First-principles data

| Formula | Symmetry | measured | Functional | Bulk modulus [GPa] |
|---|---|---|---|---|
| HfSnGe2O8 | Imm2, no. 44 | - | DFT-PBEsol | 207 |
| MoSi7C8 | P3m1, no. 156 | - | PET-OMAD-S (machine-learned potential) | 214 |
| InGa4AsSb4 | Imm2, no. 44 | - | DFT-PBEsol | 52 |
| MnFe2Ni4Ga | Amm2, no. 38 | - | PET-OMat-S (machine-learned potential) | 98 |
| V3RhPt4 | Amm2, no. 38 | - | MACE-MPA-0 (machine-learned potential) | 222 |
| LaPt2PdSi2 | P-3m1 | - | DFT-PBEsol | 150 |
| Y6CSe3S2 | C2/m, no. 12 | - | PET-MAD-S 1.6 (machine-learned potential) | 80 |
| Sc3Cu3SeS5 | P31m, no. 157 | - | MACE-MPA-0 (machine-learned potential) | 80 |
| TiRu2NiAlSi | I4mm, no. 107 | - | PET-OMat-S (machine-learned potential) | 202 |
| Ti3Mo | Fm-3m, no. 225 | - | EAM (force field) | 133 |
| Hf3Ni4Ge2Si2 | Immm, no. 71 | - | PET-OMat-S (machine-learned potential) | 162 |
| Cd2SePo | I-42d | - | DFT-PBEsol | 43 |
| CsPbBr3 | Cmcm, no. 63 | CsPbBr3 (orthorhombic perovskite, Pnma): bulk modulus 17.5 GPa (300 K, high-pressure synchrotron powder XRD) | PET-OMAD-S (machine-learned potential) | 15 |
| CsKSiF6 | F-43m, no. 216 | - | DFT-PBEsol | 19 |
| TlHCl2 | P21/m, no. 11 | - | rVV10 | 13 |
| K2AgSb | Cmcm, no. 63 | - | DFT (r2SCAN) | 20 |